r2SCAN gives triclinic PtCuGa2 (No. 2) a main component V_zz of the EFG tensor at Cu of -3.82 ×10²¹ V/m², an electric field gradient asymmetry η at the copper nucleus of 0.51, a magnitude of the Cu quadrupole coupling constant of 20.3 MHz and a highest-frequency Cu NQR line of 10.6 MHz.

r2SCAN gives rhombohedral Zr6NS (No. 155) a cell volume per atom of 20.1 Å3/atom.

As measured, FeO (Fm-3m) has an ordered moment of 4.03 μB (for Fe, for the composition Fe₀.₉₉O, at 8 K, by neutron diffraction, on a powder). HSE06 predicts that monoclinic FeO (No. 12) has a magnitude of the largest Fe magnetic moment within atomic spheres of 3.38 μ_B.

r2SCAN predicts that tetragonal Y2NiIr3Si4 (No. 115) has a total magnetic moment per atom of 0.05 μ_B/atom.

r2SCAN gives tetragonal BaMg2PtAl (No. 123) a Ba 5d PDOS at E_F (states/eV/Ba atom) of 0.46, a Pt 5d PDOS at E_F (states/eV/Pt atom) of 0.13 and an Al 3p PDOS at E_F (states/eV/Al atom) of 0.24.

r2SCAN gives rhombohedral Ti2SbS (No. 160) a Ti 3d PDOS at E_F (states/eV/Ti atom) of 1.11, a Sb 5s PDOS at E_F (states/eV/Sb atom) of 0.021, a Sb 5p PDOS at E_F (states/eV/Sb atom) of 0.14 and a S 3p PDOS at E_F (states/eV/S atom) of 0.058.

r2SCAN gives hexagonal La3RhPd2Sn3 (No. 189) an average Bader volume of La of 22.1 Å3, an average Bader volume of Rh of 21.5 Å3, an average Bader volume of Pd of 24.9 Å3 and an average Bader volume of Sn of 25.2 Å3.

r2SCAN+U gives monoclinic Zn2NiPaO6 (No. 15) a shortest Ni–O bond length of 1.90 Å, a shortest Zn–O bond length of 1.92 Å and a shortest Pa–O bond length of 2.13 Å.